DFT results

Sr<sub>4</sub>Sm<sub>4</sub>Ga<sub>3</sub>AlO<sub>16</sub> (P1, triclinic) was studied in HSE06 hybrid DFT (remark: 4f levels left out), where its calculated band gap equals 5.4 eV.
IrSiS (P2<sub>1</sub>/c, monoclinic) was studied in r2SCAN meta-GGA, where its net moment equals 0.0 μB per atom.
MgZn<sub>8</sub>As<sub>2</sub>Se<sub>4</sub>S<sub>2</sub> (Imm2, orthorhombic) was studied in r2SCAN+rVV10, where its net moment equals 0.0 μB per atom.
Within r2SCAN meta-GGA, Li<sub>3</sub>AgZn<sub>2</sub>Ge<sub>2</sub>O<sub>8</sub> (P-4, tetragonal) is found to have an energy of formation of -1.8 eV per atom.
Hf<sub>7</sub>B<sub>10</sub>N<sub>2</sub> (P-6m2, hexagonal) was studied in r2SCAN meta-GGA, where its net moment equals 0.0 μB per atom.
In experiments on AgSbTe2 (Fm-3m), the bulk modulus is 45 GPa. Within r2SCAN+rVV10, silver antimony telluride (R3m, rhombohedral) is found to have a bulk modulus of 48 GPa.
Within r2SCAN meta-GGA, KNb<sub>5</sub>O<sub>8</sub> (P4/m, tetragonal) is found to have a net moment of 0.0 μB per atom.
Y3CuO6 (P-1) was studied in r2SCAN meta-GGA, where its calculated band gap equals 1.1 eV.
CaNi<sub>4</sub>O<sub>8</sub> (P6<sub>3</sub>/mmc, hexagonal) was studied in r2SCAN+U+rVV10, where its shear modulus equals 59 GPa and its Young's modulus equals 150 GPa.
LaY2Al3O9 (Pnma) was studied in HSE06 hybrid DFT, where its calculated band gap equals 6.6 eV.
Within r2SCAN meta-GGA, the MgAg<sub>6</sub>Al<sub>2</sub>(1 0 1) surface (Immm, orthorhombic) is found to have a work function of 4.6 eV.
The (0001) surface of La4IrCu2Si3HBr (R3m) was studied in r2SCAN meta-GGA, where its surface energy equals 0.3 J/m².
Sc<sub>2</sub>Zr<sub>8</sub>O<sub>19</sub> (P-4m2, tetragonal) was studied in HSE06 hybrid DFT, where its calculated band gap equals 4.1 eV.
ReGe<sub>2</sub> (I4/mmm, tetragonal) was studied in r2SCAN meta-GGA, where its density equals 12.37 g/cm³, its energy above competing phases equals 285 meV/atom, its cohesive energy equals 4.82 eV/atom and its states at Fermi level equals 0.48 per eV per atom.
Within r2SCAN+rVV10, CsMo<sub>20</sub>Sb<sub>8</sub>P<sub>16</sub> (P-6m2, hexagonal) is found to have a mean surface energy of the equilibrium shape of 0.59 J/m², a share of the equilibrium shape on its main form of face of 76 %, a flatness of the equilibrium shape of 6.05, an elongation of the equilibrium shape of 1, a sphericity of the equilibrium shape of 0.56 and a formation energy of a 5 nm particle of -0.362 eV per atom.
PdAl<sub>3</sub> (Cmcm, orthorhombic) was studied in r2SCAN meta-GGA, where its energy of formation equals -0.5 eV per atom.
Li<sub>2</sub>Ga<sub>5</sub>Se<sub>8</sub> (P-4, tetragonal) was studied in r2SCAN+rVV10, where its energy of formation equals -0.8 eV per atom.
Within r2SCAN meta-GGA, the ZrGa<sub>2</sub>Si(0 1 0) surface (Cmcm, orthorhombic) is found to have a work function of 4.3 eV.
MgZrTa<sub>2</sub>N<sub>4</sub> (P-3m1, trigonal) was studied in r2SCAN meta-GGA, where its bulk modulus equals 270 GPa.
When KCuZrSe3 (Cmcm) is measured, the band gap is 0.9 eV (powder, diffuse reflectance). Within HSE06 hybrid DFT, KCuZrSe3 (Cmcm) is found to have a band gap by HSE06 of 0.91 eV.
Within r2SCAN+rVV10, Bi<sub>12</sub>Se<sub>19</sub> (C2/m, monoclinic) is found to have a bulk modulus of 34 GPa.
Within r2SCAN+rVV10, Sc<sub>4</sub>Se<sub>5</sub>S (F222, orthorhombic) is found to have a density of 4.31 g/cm³, an energy above competing phases of 6 meV/atom and a cohesive energy of 5.35 eV/atom.
Within HSE06 hybrid DFT, TiTa(PO<sub>4</sub>)<sub>3</sub> (R-3, rhombohedral) is found to have a calculated band gap of 4.8 eV.
Within r2SCAN meta-GGA, La<sub>6</sub>AgSb<sub>5</sub> (C2/m, monoclinic) is found to have a bulk modulus of 52 GPa.
Ba2V2Te2O11 (P21/m) was studied in r2SCAN meta-GGA, where its bulk modulus equals 46 GPa.
Lu5GaTe4 (I4/m) was studied in r2SCAN meta-GGA, where its net moment equals 0.0 μB per atom.
Within HSE06 hybrid DFT, Pr<sub>2</sub>Ti<sub>3</sub>O<sub>9</sub> (Imma, orthorhombic) (remark: 4f levels left out) is found to have a calculated least direct gap of 3.81 eV.
Experimentally, ZnO (P63mc) has a volume of 11.90 Å³/atom (298 K, diffraction). Within r2SCAN meta-GGA, ZnO (Cmmm) is found to have a volume of 11 Å³ per atom.
the lithium tetrasilicate(0 1 0) surface (Ccc2, orthorhombic) was studied in band alignment in G0W0 (on r2SCAN's bands), where its ionisation energy by G0W0 at the most stable face equals 9.27 eV and its electron affinity by G0W0 at the most stable face equals 0.04 eV.
Within r2SCAN meta-GGA, Mg<sub>4</sub>Rh<sub>7</sub>As<sub>6</sub> (Im-3m, cubic) is found to have an energy of formation of -0.7 eV per atom.
Within r2SCAN+U, Ni<sub>5</sub>OF<sub>8</sub> (P-1, triclinic) is found to have a bulk modulus of 108 GPa.
Bi<sub>4</sub>GeS<sub>7</sub> (P-3m1, trigonal) was studied in HSE06+D3, where its volume equals 24 Å³ per atom.